First-principles data

formula  symmetry  case  functional  remark  result  measured
BaBeF4  F-43m, cubic  -  HSE06 hybrid DFT  -  calculated E_g^dir 8.01 eV  -
tavorite FFeLiO4S  P-1, triclinic  -  r²SCAN+U  -  cell volume per atom 11.4 Å3/atom  -
TlInBr2  R-3m  -  HSE06 hybrid DFT  -  calculated energy gap 2.26 eV  -
PdSe  P4_2/m, tetragonal  -  r2SCAN meta-GGA  -  ΔH_f -0.39 eV atom⁻¹  -
AlCTaTi  P6_3mc, hexagonal  -  GGA-PBE  -  cell volume per atom 14.2 Å3/atom  -
CrO4Ru  P2_1/c, monoclinic  -  r²SCAN+U  -  calculated energy gap 0.00 eV  -
Br2Cl4ReV  C2, monoclinic  -  r²SCAN+U+rVV10  -  cell volume per atom 24.6 Å3/atom  -
Br6HfRb2  P-3m1, trigonal  -  r²SCAN+rVV10  -  ΔH_f -1.84 eV atom⁻¹  -
CrFeO5Si  C2/c, monoclinic  -  r²SCAN+U  -  ΔH_f -2.42 eV atom⁻¹  -
O3Te  R-3c, rhombohedral  gap: HSE06, wavelength: 589, thickness: 500  r²SCAN with independent particles and HSE06's gap  -  spread in the absorption edge across light polarizations 0.05 eV; absorption coefficient at 589 nm 0.00 per μm; photovoltaic efficiency limit for an absorber thickness of 500 nm 2.1 %; high-frequency dielectric constant ε_∞ in the independent-particle approximation 4.28; Abbe number V_d 18.9  -
MnO4PbSr  I4mm, tetragonal  -  r²SCAN+rVV10  -  net magnetization 0.00 μ_B/atom  -
AuNa3O  Pm-3m, cubic  -  r2SCAN meta-GGA  -  calculated E_g^dir 1.36 eV  -
Al2BePr  Cmcm, orthorhombic  -  r2SCAN meta-GGA  4f moments left out  net magnetization 0.00 μ_B/atom  -
Co4LaNi  Cmmm, orthorhombic  -  r2SCAN meta-GGA  -  cell volume per atom 14.7 Å3/atom  -
Ag3O4V  P1, triclinic  -  r2SCAN meta-GGA  -  cell volume per atom 15.1 Å3/atom  Ag3O4V (C2/c): volume = 14.58 Å³/atom (100 K, diffraction)
Al6GdYb  I4mm, tetragonal  -  r2SCAN meta-GGA  -  shear modulus G 51.1 GPa; Young modulus 124 GPa  -